Calculated properties

Crystal, Symmetry, System, Method, Remark, Result, experiment
rock-salt RbBr, "Fm-3m, no. 225", -, DFT (r2SCAN), -, lattice constant a 6.926 Å; density 3.305 g/cm³; mean distance to the nearest neighbour 3.463 Å; shortest distance from Br to its first shell of neighbours 3.463 Å; longest distance from Br to its first shell of neighbours 3.463 Å, "a = 6.889 Å (fcc, 298 K), density = 3.35 g/cm³ (face-centred cubic)"
rhombohedral Y4Te2Se, "R-3m, no. 166", -, DFT (PBE), -, formation energy -1.25 eV per atom, -
hexagonal Y2InGaO6, "P-6m2, no. 187", at 16 GPa, GW (G₀W₀@PBE), -, calculated band gap 4.38 eV, -
orthorhombic TaSbO5, "Amm2, no. 38", -, PET-OMAD-S (machine-learned potential), -, highest zone-centre vibration of the computed cell 956.2 cm⁻¹, -
tetragonal ordered CdTe0.5Se0.5, "P4mm, no. 99", -, rev-vdW-DF2, -, calculated band gap 0.00 eV, -
Ge2Bi3SbTe8, -, "sheet, -3% biaxial strain in its plane", DFT (PBEsol), -, mean distance to the nearest neighbour 2.952 Å; height between the outermost atoms 11.24 Å; shortest distance from Bi to its first shell of neighbours 2.998 Å; longest distance from Bi to its first shell of neighbours 3.231 Å, -
cubic HfN, "Fm-3m, no. 225", in the unit cell of TiN, PET-MAD-S 1.6 (machine-learned potential), -, longitudinal speed of sound in a polycrystal 7.012 km/s; transverse speed of sound in a polycrystal 3.501 km/s; elastic Debye temperature 551.3 K, "unstrained HfN (B1, Fm-3m): Debye temperature = 421 K (calorimetric, computed per mole of metal atoms, not per mole of all atoms, low-temperature specific heat)"
Sr3Ta2SnO9, P4/mmm, -, MACE-MPA-0 (machine-learned potential), -, formation energy -2.79 eV per atom, -
CdF2, -, free-standing 2D crystal, DFT (PBEsol), -, lowest optical phonon at the zone centre (negative if imaginary) 260.9 cm⁻¹, -
orthorhombic ScBN2, "Pmma, no. 51", -, rVV10, without LO-TO splitting, highest zone-center phonon 1182 cm⁻¹, -
CsTaS3, P63mc, "+2% biaxial strain in the (0001) plane, other dimensions held", DFT (r2SCAN), -, "energy relative to the unstrained cell 2.346 meV/atom; mean in-plane stress, positive in tension 0.710 GPa", -
CaPbHf2O6, Pmm2, -, WC, doubtful, hole mass (harmonic mean over directions) 2.117 m_e, -
rhombohedral Mn3Fe3O8, "R-3m, no. 166", -, hybrid DFT (HSE06), not the ground state, largest spin moment on one atom 4.006 μB, -
trigonal VSeTe, "P-3m1, no. 164", -, DFT (PBE), -, magnetic moment 0.30 μB per atom, -
tetragonal Mg2CuZnO4, "P4mm, no. 99", -, DFT (PBE), -, magnetic moment 0.10 μB per atom, -
rhombohedral Cs4MgAs2Cl12, "R-3m, no. 166", +0.5% isotropic strain within the (10-10) plane, DFT (PBEsol), -, calculated smallest direct gap 3.127 eV, -
NaIO2Cl2, Cmcm, -, vdW-DF2, -, volume 22.0 Å³ per atom, -
Ga3P2As, Imm2, -, DFT (PBEsol), -, shear modulus (Hill average) 49.68 GPa; Young's modulus (Hill average) 123.3 GPa; Poisson's ratio (Hill average) 0.241; Vickers hardness (empirical estimate) 7.502 GPa; longitudinal speed of sound in a polycrystal 5.641 km/s, -
Hg2SSe, P3m1, +1% uniaxial strain along [0001], DFT (PBEsol), -, mean transverse strain -0.319 %, -
orthorhombic Na2Bi2S3Se, "Imm2, no. 44", under uniaxial strain of -1.2% in the [010] direction, PET-OMat-S (machine-learned potential), -, "energy relative to the unstrained cell 1.253 meV/atom; uniaxial stress, positive in tension -1.389 GPa", -
zinc-blende ZnS, F-43m, -, PBE+D3, -, volume 19.4 Å³ per atom, volume = 19.84 Å³/atom (diffraction)
hexagonal B2NP, "P-6m2, no. 187", at 1 GPa, HSE06@PBE, -, calculated band gap 0.75 eV, -
tetragonal SrC2, -, -, GW (G₀W₀@PBE), -, calculated band gap 3.53 eV, -
orthorhombic CuSbS2, "Pnma, no. 62", under uniaxial strain of +0.5% in the [001] direction, DFT (PBEsol), -, volume 20.0 Å³ per atom, unstrained CuSbS2 (Pnma): volume = 20.70 Å³/atom (diffraction)
α-quartz GeO2, "P3_121, no. 152", -, AM05, doubtful: it includes the strain energy of another functional's geometry, formation energy -1.60 eV per atom, "formation enthalpy = -551 kJ/mol (hexagonal, 298 K)"
trigonal In3NAsSb, "P3m1, no. 156", -, PW91, -, density of states within about 0.4 eV of the Fermi level 0.152 states/eV per atom, -
cubic Mo6GaAs, "Pm-3, no. 200", in the unit cell of Mo6GaSb, DFT (PBE), -, mean distance to the nearest neighbour 2.591 Å; mean distance from the As site to its 12 nearest neighbours 2.818 Å, -
monoclinic TiPtSi2, "P2_1/m, no. 11", +1.5% isotropic strain within the (001) plane, PET-MAD-S 1.6 (machine-learned potential), doubtful: it relaxed to a cell whose proportions differ from the given one's by over 8%, volume 16.4 Å³ per atom, -
cubic TlBiO3, "Pm-3m, no. 221", -, DFT (LDA), -, Poisson's ratio (Hill average) 0.272; longitudinal speed of sound in a polycrystal 4.366 km/s; transverse speed of sound in a polycrystal 2.443 km/s; elastic Debye temperature 326.7 K, -
orthorhombic Ba3Ti2SnO9, "Cmmm, no. 65", shear strain of +3.38% between the [010] and [100] directions, PBE+U, -, calculated band gap 2.54 eV, -
cubic ReMn2Sn, "Fm-3m, no. 225", -, PET-OMat-S (machine-learned potential), -, longitudinal speed of sound in a polycrystal 4.772 km/s; transverse speed of sound in a polycrystal 1.809 km/s; elastic Debye temperature 253.3 K, -
trigonal MgCo2Zn7O10, "P3m1, no. 156", -, DFT (r2SCAN), -, magnetic moment 0.30 μB per atom, -